| compound | symmetry | system | theory | result | experimental value |
|---|---|---|---|---|---|
| ordered Ga0.5Al0.5As | P3m1, #156 | - | PET-MAD-S 1.6+D3(BJ) (machine-learned potential) | ΔHf -0.5 eV per atom | - |
| rutile SnO2 | P42/mnm | (001) surface, 6.4 Å film | r2SCAN | nearest-neighbor distance averaged over all atoms 1.984 angstrom; geometric slab thickness excluding atomic radii 5.076 angstrom; shortest interatomic contact 1.963 angstrom | - |
| RhCo | R-3m | Au substituting for Rh, 1 in 16 | r²SCAN+rVV10 | density of states within about 0.4 eV of the Fermi energy 0.960 states/eV per atom; spin polarization near the Fermi level -54.97 %; largest on-site spin moment 2.189 μB | - |
| LiBiF6 | R-3, #148 | Sn dopant on a Bi site, 1/4 substitution | PBE | calculated largest Eg near the Fermi energy 2.979 eV; calculated E_LUMO − E_HOMO 0.000 eV | - |
| ordered Hf0.75Ti0.25C | R-3m, #166 | neutral interstitial B, 32-atom supercell, elemental reference states | PBE | defect formation energy 2.9 eV | - |
| HfSnO4 | Cmmm, #65 | - | HSE06@PBE | calculated energy band gap 4.2 eV | - |
| hexagonal graphite (C) | - | - | HSE06 | calculated E_LUMO − E_HOMO 0.000 eV | - |
| NiCuAl2 | P4/mmm, #123 | (110)-oriented surface, 4.1 Å thin film | PBEsol | surface energy γ 1.5 J/m² | - |
| 1T-TaS2 | - | isolated sheet, thickness of 2 layers | PBE | work function 5.1 eV | TaS2 (P-3m1): work function 5.2 eV |
| Al2TaVO8 | I-4, #82 | - | HSE06 | calculated energy band gap 3.5 eV | - |
| delafossite PdCoO2 | R-3m | - | LDA | a 2.787 angstrom; c-axis lattice parameter 17.49 angstrom | a = 2.831, c = 17.746 Å (delafossite 3R, hexagonal setting, powder X-ray diffraction) |
| ZrTa2C3 | Immm, #71 | (001)-oriented surface, 14.5 Å thin film | PBE | work function 4.2 eV | - |